LuBiC3N6 (R3), +1% biaxial strain in the (0001) plane; hybrid DFT (HSE06); lattice constant a: 6.541 Å; cell length c: 14.85 Å; density: 4.564 g cm⁻³; mean nearest-neighbour distance: 1.410 Å; minimum first-shell coordination distance d$_{min}$ of N: 1.203 Å; d$_{max}$ from N to its first coordination shell: 1.242 Å
rhombohedral ordered Ta$_{0.2}$Nb$_{0.8}$N (R-3m, no. 166), at 6 GPa; DFT (r2SCAN); lattice constant a: 3.102 Å; cell length c: 37.95 Å; density: 9.807 g cm⁻³; mean nearest-neighbour distance: 2.183 Å; minimum first-shell coordination distance d$_{min}$ of Ta: 2.164 Å; d$_{max}$ from Ta to its first coordination shell: 2.164 Å
tetragonal magnesium cadmium zinc sulfide MgCd$_{6}$ZnS$_{8}$ (P-42m, no. 111), at 2 GPa; hybrid DFT (HSE06); lattice constant a: 5.739 Å; cell length c: 11.49 Å; density: 4.480 g cm⁻³; mean nearest-neighbour distance: 2.437 Å; minimum first-shell coordination distance d$_{min}$ of S: 2.346 Å; d$_{max}$ from S to its first coordination shell: 2.524 Å
monoclinic Bi$_{2}$AsSe$_{2}$ (C2/m, no. 12), at 8 GPa; r2SCAN+D3(BJ); lattice constant a: 10.65 Å; lattice constant b: 4.025 Å; cell length c: 12.21 Å; density: 9.005 g cm⁻³; mean nearest-neighbour distance: 2.634 Å; minimum first-shell coordination distance d$_{min}$ of Bi: 2.650 Å
Mg2Cd2HgTe5 (Cm), -1% biaxial strain in the (001) plane; DFT (r2SCAN); lattice constant a: 15.11 Å; lattice constant b: 4.577 Å; cell length c: 11.32 Å; density: 5.372 g cm⁻³; mean nearest-neighbour distance: 2.801 Å; minimum first-shell coordination distance d$_{min}$ of Cd: 2.827 Å
36H-carborundum; DFT (PBEsol); lattice constant a: 3.079 Å; cell length c: 90.64 Å; density: 3.221 g cm⁻³; mean nearest-neighbour distance: 1.885 Å; minimum Si–neighbor distance d$_{min}$: 1.884 Å; vs lab value: a = 3.078, c = 90.65 Å (diffraction); SiC (phase not stated): density = 3200 kg/m³, or 3.2 g/cm³ (filament)
monoclinic lanthanum tantalum niobium oxide La$_{2}$TaNbO$_{8}$ (C2, no. 5); hybrid DFT (HSE06); lattice constant a: 7.264 Å; lattice constant b: 11.49 Å; cell length c: 5.162 Å; density: 6.832 g cm⁻³; mean nearest-neighbour distance: 1.972 Å; conventional unit-cell parameter β: 129.9 °
IrPt2PdSi4 (Pm), -1% biaxial strain in the (010) plane; DFT (r2SCAN); lattice constant a: 5.453 Å; lattice constant b: 3.605 Å; cell length c: 5.965 Å; density: 11.35 g cm⁻³; mean nearest-neighbour distance: 2.408 Å; minimum first-shell coordination distance d$_{min}$ of Pt: 2.404 Å
trigonal cadmium aluminum tin oxide CdAl$_{2}$SnO$_{6}$ (P-3m1, no. 164); r2SCAN+D3(BJ); lattice constant a: 3.155 Å; cell length c: 13.37 Å; density: 5.491 g cm⁻³; mean nearest-neighbour distance: 1.905 Å; minimum first-shell coordination distance d$_{min}$ of Al: 1.695 Å; d$_{max}$ from Al to its first coordination shell: 1.885 Å
langasite-type La$_{3}$Ga$_{5}$SnO$_{14}$, -1% biaxial strain in the (0001) plane; hybrid DFT (HSE06); lattice constant a: 8.198 Å; cell length c: 5.202 Å; density: 6.077 g cm⁻³; mean nearest-neighbour distance: 1.922 Å; minimum first-shell coordination distance d$_{min}$ of Ga: 1.805 Å; d$_{max}$ from Ga to its first coordination shell: 1.864 Å; vs lab value: unstrained La3Ga5SnO14 (P321): a = 8.251, c = 5.146 Å (diffraction)
trigonal ZnS (zinc monosulfide) (P3m1, no. 156), -1.6% biaxial strain in the (11-20) plane; DFT (r2SCAN); lattice constant a: 3.776 Å; cell length c: 30.62 Å; density: 4.219 g cm⁻³; mean nearest-neighbour distance: 2.312 Å; minimum first-shell coordination distance d$_{min}$ of S: 2.309 Å; d$_{max}$ from S to its first coordination shell: 2.327 Å; vs lab value: unstrained ZnS (hexagonal, P63mc): density = 4.09 g/cm³
monoclinic ordered Cd$_{0.75}$Hg$_{0.25}$Se (Pm, no. 6), -3.6% biaxial strain in the (100) plane; DFT (r2SCAN); lattice constant a: 7.337 Å; lattice constant b: 4.198 Å; cell length c: 7.260 Å; density: 6.339 g cm⁻³; mean nearest-neighbour distance: 2.626 Å; minimum first-shell coordination distance d$_{min}$ of Se: 2.623 Å
triclinic C$_{14}$H$_{12}$O$_{8}$S$_{4}$ (P-1, no. 2), +3.6% uniaxial strain along [100]; r2SCAN+D3(BJ); lattice constant a: 7.105 Å; lattice constant b: 7.666 Å; cell length c: 8.345 Å; density: 1.708 g cm⁻³; mean nearest-neighbour distance: 1.249 Å; minimum first-shell coordination distance d$_{min}$ of H: 1.086 Å; vs lab value: C14H12O8S4 (P-1): a = 6.867, b = 7.878, c = 8.434 Å (single crystal, 100 K, single-crystal X-ray diffraction, on the paper's own axes)
orthorhombic lanthanum gold sulfide LaAuS$_{2}$ (Pnnm, no. 58); hybrid DFT (HSE06); lattice constant a: 6.325 Å; lattice constant b: 7.328 Å; cell length c: 4.444 Å; density: 6.449 g cm⁻³; mean nearest-neighbour distance: 2.464 Å
Ag2Mo2O7 (P-1), +1% biaxial strain in the (100) plane; hybrid DFT (HSE06); lattice constant a: 6.004 Å; lattice constant b: 7.809 Å; cell length c: 7.774 Å; density: 5.389 g cm⁻³; mean nearest-neighbour distance: 1.862 Å; minimum first-shell coordination distance d$_{min}$ of O: 1.694 Å; vs lab value: Ag2Mo2O7 (P-1): a = 6.097, b = 7.507, c = 7.678 Å (295 K, powder XRD, on the paper's own axes)
orthorhombic Ti$_{4}$MoGeSi$_{2}$ (Imm2, no. 44), -1.2% biaxial strain in the (001) plane; DFT (r2SCAN); lattice constant a: 3.636 Å; lattice constant b: 4.209 Å; cell length c: 15.57 Å; density: 5.801 g cm⁻³; mean nearest-neighbour distance: 2.657 Å; minimum first-shell coordination distance d$_{min}$ of Si: 2.658 Å
rhombohedral NiF$_{3}$ (nickel(III) fluoride) (R-3, no. 148); DFT (PBEsol); lattice constant a: 4.773 Å; cell length c: 12.89 Å; density: 4.530 g cm⁻³; mean nearest-neighbour distance: 1.842 Å
Li2MnCl4 (I-42m), spins parallel; DFT (PBEsol); lattice constant a: 5.538 Å; cell length c: 10.67 Å; density: 2.138 g cm⁻³; mean nearest-neighbour distance: 2.339 Å
hexagonal Al$_{3}$Y$_{3}$AgCuZn (P-6, no. 174); DFT (r2SCAN); lattice constant a: 7.127 Å; cell length c: 4.117 Å; density: 5.359 g cm⁻³; mean nearest-neighbour distance: 2.761 Å
orthorhombic silver tin selenide AgSn$_{2}$Se$_{3}$ (Immm, no. 71), +2% biaxial strain in the (001) plane; DFT (r2SCAN); lattice constant a: 4.217 Å; lattice constant b: 5.871 Å; cell length c: 12.07 Å; density: 6.468 g cm⁻³; mean nearest-neighbour distance: 2.909 Å; minimum first-shell coordination distance d$_{min}$ of Sn: 2.923 Å
tetragonal lanthanum nickel copper silicide LaNiCuSi$_{2}$ (P4/nmm, no. 129), +0.5% biaxial strain in the (001) plane; DFT (r2SCAN); lattice constant a: 4.135 Å; cell length c: 9.699 Å; density: 6.354 g cm⁻³; mean nearest-neighbour distance: 2.540 Å; minimum first-shell coordination distance d$_{min}$ of Cu: 2.455 Å; d$_{max}$ from Cu to its first coordination shell: 2.455 Å
AgSnTlS3 (Cmcm), -0.8% biaxial strain in the (001) plane; DFT (r2SCAN); lattice constant a: 3.831 Å; lattice constant b: 14.02 Å; cell length c: 10.62 Å; density: 6.141 g cm⁻³; mean nearest-neighbour distance: 2.528 Å; minimum first-shell coordination distance d$_{min}$ of Sn: 2.603 Å
monoclinic gold tin arsenide AuSnAs (C2, no. 5); DFT (r2SCAN); lattice constant a: 7.825 Å; lattice constant b: 6.537 Å; cell length c: 6.649 Å; density: 8.583 g cm⁻³; mean nearest-neighbour distance: 2.555 Å; conventional unit-cell parameter β: 117.3 °
trigonal titanium tantalum thallium carbide Ti$_{3}$TaTl$_{2}$C$_{2}$ (P3m1, no. 156), at 4.5 GPa; DFT (r2SCAN); lattice constant a: 3.129 Å; cell length c: 14.07 Å; density: 10.54 g cm⁻³; mean nearest-neighbour distance: 2.338 Å; minimum first-shell coordination distance d$_{min}$ of C: 2.110 Å; d$_{max}$ from C to its first coordination shell: 2.182 Å
monoclinic barium tin telluride Ba$_{2}$SnTe$_{3}$ (C2/c, no. 15), +1.5% biaxial strain in the (001) plane; hybrid DFT (HSE06); lattice constant a: 15.54 Å; lattice constant b: 7.058 Å; cell length c: 9.570 Å; density: 5.176 g cm⁻³; mean nearest-neighbour distance: 3.242 Å; minimum first-shell coordination distance d$_{min}$ of Ba: 3.463 Å
WPd8 (I4/mmm); DFT (r2SCAN); lattice constant a: 8.274 Å; cell length c: 3.926 Å; density: 12.79 g cm⁻³; mean nearest-neighbour distance: 2.695 Å; minimum first-shell coordination distance d$_{min}$ of W: 2.710 Å; d$_{max}$ from W to its first coordination shell: 2.726 Å
rhombohedral vanadium chromium antimonide V$_{3}$Cr$_{3}$Sb$_{2}$ (R32, no. 155); DFT (r2SCAN); lattice constant a: 6.813 Å; cell length c: 8.360 Å; density: 8.189 g cm⁻³; mean nearest-neighbour distance: 2.476 Å; minimum first-shell coordination distance d$_{min}$ of Sb: 2.675 Å; d$_{max}$ from Sb to its first coordination shell: 2.718 Å
rhombohedral SnSe$_{2}$ (stannic selenide) (R-3m, no. 166); rev-vdW-DF2; lattice constant a: 3.863 Å; cell length c: 36.54 Å; density: 5.836 g cm⁻³; mean nearest-neighbour distance: 2.748 Å; vs lab value: SnSe2 (trigonal, P-3m1): density = 6.01 g/cm³
trigonal Mg$_{3}$Zn$_{3}$S$_{2}$Se$_{4}$ (P3m1, no. 156), at 2 GPa; hybrid DFT (HSE06); lattice constant a: 4.009 Å; cell length c: 19.60 Å; density: 3.952 g cm⁻³; mean nearest-neighbour distance: 2.426 Å; minimum first-shell coordination distance d$_{min}$ of S: 2.331 Å; d$_{max}$ from S to its first coordination shell: 2.432 Å
RuPt4NiSi4 (Amm2), +0.5% uniaxial strain along [100]; DFT (r2SCAN); lattice constant a: 7.382 Å; lattice constant b: 3.175 Å; cell length c: 12.18 Å; density: 12.24 g cm⁻³; mean nearest-neighbour distance: 2.436 Å; minimum first-shell coordination distance d$_{min}$ of Ru: 2.383 Å
monoclinic Mo$_{3}$S$_{3}$SeTe$_{2}$ (Cm, no. 8); r2SCAN+D3(BJ); lattice constant a: 5.725 Å; lattice constant b: 9.896 Å; cell length c: 6.852 Å; density: 6.341 g cm⁻³; mean nearest-neighbour distance: 2.484 Å; conventional unit-cell parameter β: 104.3 °
orthorhombic tantalum niobium tungsten selenide Ta$_{2}$NbWSe$_{8}$ (Pmm2, no. 25); r2SCAN+rVV10; lattice constant a: 3.419 Å; lattice constant b: 13.01 Å; cell length c: 5.943 Å; density: 7.979 g cm⁻³; mean nearest-neighbour distance: 2.569 Å